Calculated properties

Task: estimate the r²SCAN result for triclinic YTlI4 in P-1, triclinic.
Answer: ρ 5.01 g/cc, energy above the convex hull of competing phases 8 meV atom⁻¹ and cohesive energy 3.22 eV atom⁻¹

Q: What does HSE give for orthorhombic Hf2BiNaO6 in Imm2, orthorhombic?
A: The calculated band-gap energy is 4.32 eV.

Q: What does r2SCAN+rVV10 give for CaHfO2(OH)2 in P21/c?
A: The rigidity modulus is 70 GPa and the E-modulus is 180 GPa.

Q: What does r2SCAN+rVV10 give for rhombohedral tin triphosphide in R-3m, rhombohedral?
A: The volume is 20.9 Å3/atom.
When it is measured, the volume is 20.65 Å³/atom (diffraction).